Calculations on orthorhombic La₃Mn₂N₅(010) (Immm, no. 71) (3.7 Å thick film) with HSE06 hybrid DFT (remark: not the ground state; doubtful) yield a calculated VBM–CBM gap of 0.7 eV.

Calculations on an isolated sheet of tetragonal CoTe (P4/nmm, no. 129) (thickness of 3 layers) with DFT-LDA yield a workfunction of 4.3 eV.

Calculations on Pb replacing Ni (site 2 of 2) in tetragonal La₄Ni₃O₈ (I4/mmm, no. 139) (1 in every 6 substituted) with PBEsol+DMFT yield a largest paramagnetic-state d-shell local moment at long times of 0.754 μ_B and a maximum instantaneous local moment of a d shell of 1.056 μ_B.

With r2SCAN meta-GGA, we obtain for cubic MoAl₁₂ (Im-3, no. 204) (remark: doubtful) a D(E) averaged from about 0.4 eV below to about 0.4 eV above EF of 0.297 states/eV per atom.

With PET-OMAD-S+D3(BJ) (machine-learned potential), we obtain for rhombohedral InGa₂B₂P₅ (R3m, no. 160) a bulk modulus B0 of 97 GPa.

With DFT (PBEsol), we obtain for the neutral K vacancy in orthorhombic K₂CuPbN₆O₁₂ (Fmmm, no. 69) (44-atom supercell) a mean outward displacement of first-shell atoms from the defect site of 0.163 Å and a maximum host-atom displacement of 0.247 Å.

With r2SCAN meta-GGA, we obtain for orthorhombic GeSi₅ (Pmm2, no. 25) a lattice parameter along the a axis of 3.871 Å, a cell parameter along the b axis of 11.63 Å and a unit-cell edge length c of 5.471 Å.

With rev-vdW-DF2, we obtain for Sb substituting for Se in HfPtS2Se2 (P-3m1) (1 in 8) an energy of substitution of 0.9 eV.

With optB88-vdW, we obtain for Se replacing Cl in monoclinic YbH₂O₂Cl (P2₁/m, no. 11) (1 in every 4 substituted) a D(E) averaged from about 0.4 eV below to about 0.4 eV above EF of 0.121 states/eV per atom.

Calculations on tetragonal Ir₃ZnGa₂(110) (P4/mmm, no. 123) (4.3 Å thick film) with r²SCAN+SOC yield a D(E) averaged from about 0.2 eV below to about 0.2 eV above EF of 0.977 states/eV per atom.

Calculations on trigonal AgInSe₂ (P3m1, no. 156) with DFT (PBEsol) (remark: without LO-TO splitting) yield a maximum zone-center phonon frequency (no LO-TO splitting) of 213 1/cm. As measured, AgInSe2 (I-42d) has a highest zone-centre phonon of 219 cm⁻¹ (single crystal, polarised far-infrared reflectivity at room temperature).

With r2SCAN meta-GGA, we obtain for monoclinic Er₂Zr₂O₇ (C2/m, no. 12) an average volume per atom of 16 Å3/atom.

Calculations on the (100) surface of Y2Pd2In (P4/mbm) (7.7 Å film) with r²SCAN+SOC yield an E_surf of 1.4 J/m^2.

Calculations on Sb substituting for Pt (site 3 of 4) in a sheet of Pt4S3Se5 (1 in 12) with r2SCAN meta-GGA yield a lattice parameter along the a axis of 3.642 Å, a cell parameter along the b axis of 12.63 Å, a separation of the outermost nuclei along the surface normal of 2.980 Å, a mean distance between the dopant and its 6 nearest neighbours of 2.694 Å and a per-atom area change ΔA/A0 of 0.220 %.

Calculations on Pb replacing Ni in CaF2-type NiSi₂ (1 in every 16 substituted) with r2SCAN meta-GGA yield an energy of substitution of 6.7 eV.

Calculations on tetragonal Ca₂Pt₄NiGe₃ (P-4m2, no. 115) with r²SCAN+SOC yield a D(E) averaged from about 0.4 eV below to about 0.4 eV above EF of 0.608 states/eV per atom.